Simulation summary

[r²SCAN] Y4PtAl3 (space group Pmm2, no. 25), -4.5% (010) biaxial strain, out-of-plane dimension fixed: calculated energy gap = 0.0 eV
[HSE06@PBE] PbSi4C5 (space group Cm): calculated energy gap = 1.6 eV
[LDA] PBr5 (space group P4/nmm, no. 129): calculated energy gap = 0.0 eV
[HSEsol] AlSe2 (space group P1, no. 1): calculated energy gap = 1.9 eV
[HSE06] In2AlAs3 (space group I4/mmm, no. 139): calculated energy gap = 0.0 eV
[AM05] TiGeO4 (space group I-4, no. 82): calculated energy gap = 4.4 eV
[vdW-DF] In2Ti2O7 (space group C2/m, no. 12), +1% biaxial strain parallel to (001): calculated energy gap = 2.7 eV
[HSE06] Cd3SnTe4 (space group Pm-3m), +0.75% shear strain between [110] and [001]: calculated energy gap = 0.0 eV
[r2SCAN+D4] CI4 (space group I-42m, no. 121), +0.8% [110] uniaxial strain: calculated energy gap = 1.3 eV
[r2SCAN+SOC] Pd2BiTe (space group P-6m2, no. 187), +2.4% [1-100] uniaxial strain: calculated energy gap = 0.0 eV
[r2SCAN+rVV10] HfMo3Se2Te6 (space group P3m1, no. 156), +1.2% [0001] uniaxial strain: calculated energy gap = 0.0 eV
[sX-LDA] Ag2ZnGeSe3Te (space group Cm): calculated energy gap = 0.3 eV
[M05-2X] Bi4Sb2Se9 (space group Cm, no. 8): calculated energy gap = 2.7 eV
[HSE06] Pb2CuInO3S (space group P4/nmm, no. 129): calculated energy gap = 1.1 eV
[HSE06] LaY3Ge2Mo2O16 (space group C2), +3% biaxial strain in the (010) plane, other dimensions held: calculated energy gap = 3.6 eV
[PBEsol] A-type Y2O3 (space group P-3m1), -3.6% uniaxial strain along [1-100]: calculated energy gap = 4.2 eV; vs measured: unstrained Y2O3 (cubic, Ia-3): band gap 5.6 eV
[revM06] HfS2I2 (space group P-1, no. 2): calculated energy gap = 3.9 eV
[HSE06] LuVN2 (space group P63/mmc): calculated energy gap = 0.4 eV
[HSE06] Rb2MgBr2Cl2 (space group I4/mmm, no. 139), lattice fixed to that of Cs2MgBr2Cl2: calculated energy gap = 5.2 eV
[TASK] CsRbPb2Br6 (space group P4/mmm, no. 123), strained +2.4% in shear between [110] and [001]: calculated energy gap = 3.0 eV
[HSE06@PBE] fluorite-type SiO2: calculated energy gap = 3.6 eV; vs measured: SiO2 (amorphous, fused silica): band gap 8.7 eV
[PBEsol+U] ScCu2Al3 (space group P6/mmm): calculated energy gap = 0.0 eV
[v2-sregTM] Co5NiCu4 (space group P3m1, no. 156): calculated energy gap = 0.0 eV
[evGW0@PBEsol] C6HBr2N3O6 (space group C2, no. 5), 1.5 GPa: calculated energy gap = 5.0 eV
[PBEsol] SnPb3SSe3 (space group I4mm, no. 107): calculated energy gap = 0.0 eV
[HSE06+D3(BJ)] Zr3TiSe2Te6 (space group P2/m, no. 10): calculated energy gap = 0.0 eV
[DSH] GeBi2Te4 (space group R-3m, no. 166), +2% biaxial strain parallel to (10-10): calculated energy gap = 1.0 eV; vs measured: unstrained GeBi2Te4 (R-3m): band gap 0.2 eV
[PBEsol] InNbP2O8 (space group C2/m): calculated energy gap = 1.8 eV
[PBEsol] ordered Sn0.5Ge3.5C (space group I-4m2, no. 119), +1.5% [100] uniaxial strain: calculated energy gap = 0.0 eV
[HSE06] PdPbCl6 (space group R-3m, no. 166): calculated energy gap = 1.6 eV
[evGW0@r2SCAN] Ag7Zr6F31 (space group R-3, no. 148), uniaxial [11-20] strain of +1%, laterally clamped: calculated energy gap = 6.3 eV
[vdW-DF-cx] Pb2YNbO6 (space group C2/m, no. 12): calculated energy gap = 2.0 eV